Calculated properties

According to r2SCAN, Li₂EuAlO₄ [I4̄2m] has a net spin moment of 0.75 μB per atom.

At the r2SCAN level, L12 NiPt₃ [Pm3̄m] shows a net spin moment of 0.00 μB per atom.

According to PBEsol, KHgAu(CN)₃ [C2/m] has a net spin moment of 0.00 μB per atom.

According to HSE06, Cs3Al2H5 [Amm2] has a net spin moment of 0.00 μB per atom.

At the r2SCAN level, NpBeB₄ [Pbam] (remark: the magnetic order is undecided) shows a net spin moment of 0.53 μB per atom.

According to r2SCAN, TaNi₂P [Pnma] has a net spin moment of 0.00 μB per atom.

At the r2SCAN level, Al₂SnAs₂Se [R3m] shows a net spin moment of 0.00 μB per atom.

According to PBE, TlS [I4/mcm] has a net spin moment of 0.00 μB per atom.

At the rev-vdW-DF2 level, NO₃Cl [P2₁] shows a net spin moment of 0.00 μB per atom.

At the r2SCAN+rVV10 level, Cs₂PtHg [Fm3̄m] shows a net spin moment of 0.00 μB per atom.

According to r2SCAN+U, Cs₃CrF₅ [P4/mbm] has a net spin moment of 0.00 μB per atom.

At the r2SCAN level, KFeS₂ [P2₁/c] shows a net spin moment of 0.00 μB per atom.

According to r2SCAN+rVV10, HoSBr [Pmmn] (remark: 4f moments left out) has a net spin moment of 0.00 μB per atom.

At the r2SCAN+rVV10 level, AlB2-type TiB₂ shows a net spin moment of 0.00 μB per atom.

According to r2SCAN, IrAsP [P2₁/c] has a net spin moment of 0.00 μB per atom.

According to HSEsol, KAu₂As [R3̄m] has a net spin moment of 0.00 μB per atom.

According to r2SCAN+rVV10, HS₂O₄Cl₃ [P1̄] has a net spin moment of 0.00 μB per atom.

According to r2SCAN, Gd₂NbPt₅Se [P4/nmm] has a net spin moment of 0.00 μB per atom.

According to r2SCAN, EuLuSb [I4/mmm] has a net spin moment of 2.67 μB per atom.

At the PBE level, Ba₂CaPbH₂ [Cmcm] shows a net spin moment of 0.00 μB per atom.

According to PBE, ThCr2Si2-type SmIr₂Si₂ (remark: 4f moments left out) has a net spin moment of 0.00 μB per atom.

According to PBE, Y₆FeSb₂ [P6̄2m] has a net spin moment of 0.06 μB per atom.

According to HSE06, K2LiInF6 [Fm-3m] has a net spin moment of 0.00 μB per atom.

Experiment gives EuCo2As2 (I4/mmm) a saturation moment per atom of 1.408 μB (body-centered tetragonal ThCr2Si2 type, 2 K, high-field magnetization). At the PBE level, EuCo₂As₂ [I4/mmm] shows a net spin moment of 1.67 μB per atom.

At the r2SCAN+U level, LiMn₂AlO₆ [R3] shows a net spin moment of 0.60 μB per atom.

According to r2SCAN, Cs₅PdP₂ [Cmcm] has a net spin moment of 0.00 μB per atom.

According to r2SCAN, TlPbBiF₆ [P6̄] has a net spin moment of 0.00 μB per atom.

At the r2SCAN level, Ni(SH)₂ [R3̄] shows a net spin moment of 0.00 μB per atom.

At the r2SCAN level, YCuAl [Cmcm] shows a net spin moment of 0.00 μB per atom.

According to PBEsol, Ti₂Rh₂SnSb [I4̄2d] has a net spin moment of 0.00 μB per atom.

At the PBE level, PuRu₂Si₂ [I4/mmm] shows a net spin moment of 1.04 μB per atom.

According to r2SCAN, Co₃S₂ [R32] has a net spin moment of 0.00 μB per atom.